First-principles data

Task: estimate the GGA-PBEsol result for AlGaS<sub>2</sub>Te (Pmm2, #25) (under +4.5% shear between [100] and [001]).
Answer: calculated E<sub>g</sub> (direct) 2.239 eV

Q: What does vdW-DF3-opt1 give for CH8N4O4S (P-1) (at 2 GPa)?
A: The calculated E<sub>g</sub> (direct) is 5.297 eV.

Q: What does GW (G0W0 from PBE) give for ScTaO<sub>4</sub> (P2<sub>1</sub>, #4)?
A: The calculated E<sub>g</sub> (direct) is 4.656 eV.

Task: estimate the DSH result for Fr<sub>2</sub>NiF<sub>6</sub> (Fm-3m, #225) (+0.75% equibiaxial strain in (001)).
Answer: calculated E<sub>g</sub> (direct) 8.224 eV

Task: estimate the evGW@r2SCAN result for Ti5Pt3Ni2Ge5 (C2) (at 10 GPa).
Answer: calculated E<sub>g</sub> (direct) 1.236 eV

Q: What does r2SCANh give for NaLi<sub>3</sub>Au<sub>4</sub>Br<sub>8</sub> (R-3m, #166) (+2.4% equibiaxial strain in (0001))?
A: The calculated E<sub>g</sub> (direct) is 3.957 eV.

Task: estimate the HSE06 result for RaSr2PdO5 (Immm) (remark: doubtful).
Answer: calculated E<sub>g</sub> (direct) 1.336 eV

Task: estimate the HSE06+D3 result for P (R-3m, #166) (under 6 GPa pressure).
Answer: calculated E<sub>g</sub> (direct) 1.788 eV and hole effective mass (harmonic mean over directions) 0.617 m_e
Experimentally, P (black phosphorus, Cmce) at ambient pressure has a hole mass of 0.427 m_e (single crystal, cyclotron mass, field perpendicular to ab plane, 1.3-3.2 meV, cyclotron resonance). Experimentally, P (orthorhombic layered black phosphorus, Cmce) at ambient pressure has a band gap of 0.3 eV (electrical measurements).

Q: What does GGA-PBEsol give for Cd7Se5Te2 (R3m) (remark: doubtful: the gap is so narrow that the bands may be crossed or inverted)?
A: The calculated E<sub>g</sub> (direct) is 0.030 eV.

Task: estimate the PBEsol0 result for In<sub>3</sub>Al<sub>2</sub>P<sub>3</sub>As<sub>2</sub> (R3m, #160).
Answer: calculated E<sub>g</sub> (direct) 2.059 eV

Task: estimate the HSE06+D3(BJ) result for C<sub>3</sub>H<sub>20</sub>N<sub>4</sub>S<sub>10</sub> (Fmm2, #42) (under 1 GPa pressure).
Answer: calculated E<sub>g</sub> (direct) 2.537 eV

Q: What does RS-DDH give for C<sub>7</sub>H<sub>3</sub>AtN<sub>4</sub> (P2<sub>1</sub>, #4) (under 1.5 GPa pressure)?
A: The calculated E<sub>g</sub> (direct) is 3.883 eV.